Task: estimate the r2SCAN+rVV10 result for tetragonal CaCo<sub>2</sub>B<sub>2</sub>N (space group I4/mmm).
Answer: volume per atom 10.2 Å³ per atom

Task: estimate the HISS result for monoclinic BaSrPdAg (space group C2).
Answer: volume per atom 32.5 Å³ per atom

Q: What does r2SCAN+SOC give for orthorhombic Sc<sub>2</sub>Cu<sub>2</sub>Sn (space group Cmmm)?
A: The volume per atom is 18.2 Å³ per atom.

Experimentally, CaMoO4 (I41/a) has a volume of 12.99 Å³/atom (298 K, diffraction).
Q: What does r²SCAN give for tetragonal CaMoO<sub>4</sub> (space group P4/nbm)?
A: The volume per atom is 12.9 Å³ per atom.

Task: estimate the GGA-PBEsol result for triclinic Sr<sub>2</sub>Ni (space group P-1).
Answer: volume per atom 34.5 Å³ per atom

Task: estimate the MACE-MPA-0 (machine-learned potential) result for Ca5MnP4 (space group Cm) (remark: not the ground state).
Answer: volume per atom 24.3 Å³ per atom

Q: What does PET-OMat-S (machine-learned potential) give for Ag2ZnZrSe4 (space group Fmm2)?
A: The volume per atom is 27.0 Å³ per atom.

Task: estimate the r²SCAN result for K2PtAs2 (space group Cmcm).
Answer: volume per atom 28.2 Å³ per atom